Q: What does r2SCANh give for YVSe4 in I41/a?
A: The computed minimum direct band gap is 0.923 eV.

Task: estimate the BEEF-vdW result for L12-ordered CoPt3 (uniaxially strained by -1.5% along [110]) (remark: doubtful).
Answer: average DOS within approximately ±0.2 eV of the Fermi level 1.387 states/eV per atom, average Fermi velocity 3.090 10⁵ m/s, spin polarization around the Fermi energy -40.33 % and strain energy per atom 2.731 meV per atom

Task: estimate the DFT-HSE06 result for the barium strontium sulfide BaSr2S3 in C2/m.
Answer: enthalpy of formation -2.3 eV atom⁻¹

Task: estimate the DFT-r2SCAN result for the silver thallium zirconium sulfide Ag3TlZrS4 in P-43m (in the unit cell of Ag3TlTiS4).
Answer: mh* (harmonic average over directions) 0.773 m₀, elastic stiffness c11 73.53 GPa, elastic stiffness c12 36.02 GPa and elastic stiffness c44 -4.86 GPa

Q: What does DFT-HSE06 give for intermetallic Ti2Al3Pt3 in R-3m?
A: The computed electronic band gap is 0.0 eV.

Task: estimate the DFT-r2SCAN result for VNbTaO6 in P42nm (spins ferromagnetic).
Answer: net spin moment 0.3 μB/atom

Task: estimate the SevenNet-0 (machine-learned potential) result for intermetallic Ti3NbFe2 in P4/mmm.
Answer: lowest optical phonon frequency at Γ (imaginary shown as negative) 76.83 cm-1

Q: What does DFT-r2SCAN give for the barium zirconium tantalum oxide Ba2ZrTaO6 in Fm-3m?
A: The bulk modulus B0 is 177 GPa.

Q: What does mBEEF give for intermetallic Hf8Cr in I4/mmm?
A: The average DOS within approximately ±0.2 eV of the Fermi level is 1.436 states/eV per atom.

Task: estimate the DFT-r2SCAN result for Ba2Cu3 in R-3m.
Answer: mass per unit volume 5.375 g/cm^3, average nearest-neighbor distance ⟨dNN⟩ 3.001 Å, lattice parameter along the a axis 4.458 Å, length of lattice vector c 25.06 Å and mean first-shell distance ⟨R⟩ for the Cu site 2.929 Å

Q: What does PET-MAD-S 1.6 (machine-learned potential) give for TiNb3CN3 in R3m (ε_biax = -4.5% in the (10-10) plane)?
A: The atomic volume is 10 Å^3/atom.

Q: What does DFT-r2SCAN give for Ni6AgAuZn4 in I4/mmm (on the lattice of Pd6AgAuZn4)?
A: The average DOS within approximately ±0.4 eV of the Fermi level is 0.757 states/eV per atom.

Task: estimate the SevenNet-l3i5 (machine-learned potential) result for intermetallic NbMn8Fe3 in P3m1.
Answer: elastic stiffness c44 73.50 GPa, Hill-averaged Poisson ratio 0.340, polycrystalline longitudinal elastic wave velocity vl 6.552 km s⁻¹, polycrystalline transverse sound velocity 3.229 km s⁻¹ and Debye temperature ΘD from the average sound velocity 474.4 K

Task: estimate the DFT-PBEsol result for InGeP in P3m1.
Answer: enthalpy of formation 0.0 eV atom⁻¹

Task: estimate the DFT-PBEsol result for intermetallic Rh2AlIn in P-3m1.
Answer: computed electronic band gap 0.0 eV

Q: What does DFT-PBEsol give for Ti3CoIr2Si3 in P3m1 (on the lattice of Ti3CoNi2Si3)?
A: The average DOS within approximately ±0.2 eV of the Fermi level is 0.788 states/eV per atom.

Q: What does DFT-r2SCAN give for the lead gallium tantalum oxide Pb4GaTaO8 in Cmmm (under 4 GPa)?
A: The atomic volume is 14 Å^3/atom.

Task: estimate the DFT-PBEsol result for the manganese palladium phosphide MnPdP in P-62m (remark: not the ground state).
Answer: net spin moment 0.9 μB/atom

Q: What does SevenNet-l3i5 (machine-learned potential) give for the lithium uranium oxide Li3UO4 in I4/mmm?
A: The atomic volume is 11 Å^3/atom.

Task: estimate the PET-OMAD-S (machine-learned potential) result for the scandium zirconium indium carbide Sc3ZrIn2C2 in P-3m1.
Answer: enthalpy of formation -0.6 eV atom⁻¹

Q: What does PET-OMAD-S (machine-learned potential) give for CdGeO3 in R-3c (under 20 GPa)?
A: The atomic volume is 10 Å^3/atom.
As measured, CdGeO3 (C2/c) at ambient pressure has a volume of 13.41 Å³/atom (diffraction).

Q: What does DFT-HSE06 give for PbBiPO6 in P312?
A: The atomic volume is 14 Å^3/atom.

Q: What does r2SCAN+D4 give for C18H8N4O2 in C2/m (under 2 GPa)?
A: The atomic volume is 9 Å^3/atom.
In experiments on C18H8N4O2 (C2/m) at ambient pressure, the volume is 10.04 Å³/atom (296 K, diffraction).

Task: estimate the r2SCAN+rVV10 result for the copper gallium manganese selenide CuGa4MnSe8 in R3m.
Answer: net spin moment 0.3 μB/atom

Task: estimate the DFT-PBEsol result for CaHfN2O8 in P-3 (in the unit cell of SrHfN2O8) (remark: doubtful).
Answer: mh* (harmonic average over directions) 1.714 m₀

Task: estimate the PET-MAD-S 1.6+D3(BJ) (machine-learned potential) result for InGa7Se5S3 in P3m1.
Answer: bulk modulus B0 35 GPa

Task: estimate the DFT-PBEsol result for Ag2GeTe3 in Cmc21 (ε_biax = -4.5% in the (100) plane).
Answer: strain energy per atom 24.26 meV per atom and avg. in-plane stress (+ = tension) -2.216 GPa

Q: What does DFT-r2SCAN give for intermetallic Mn5Ta in P-62m?
A: The net spin moment is 2.9 μB/atom.

Task: estimate the SevenNet-0 (machine-learned potential) result for intermetallic HfPtNi2Al4 in R3m.
Answer: atomic volume 15 Å^3/atom

Task: estimate the GAM result for intermetallic FeIr2 in Fmmm.
Answer: atomic volume 14 Å^3/atom

Task: estimate the DFT-PBEsol result for the magnesium tin telluride Mg2SnTe3 in P-3m1.
Answer: elastic stiffness c33 78.05 GPa, elastic stiffness c44 33.68 GPa, Hill-averaged Poisson ratio 0.265, polycrystalline longitudinal elastic wave velocity vl 3.922 km s⁻¹, polycrystalline transverse sound velocity 2.217 km s⁻¹ and Debye temperature ΘD from the average sound velocity 242.6 K

Q: What does GW (G0W0@r2SCAN) give for In4GaP3As2 in Cm?
A: The computed minimum direct band gap is 1.161 eV.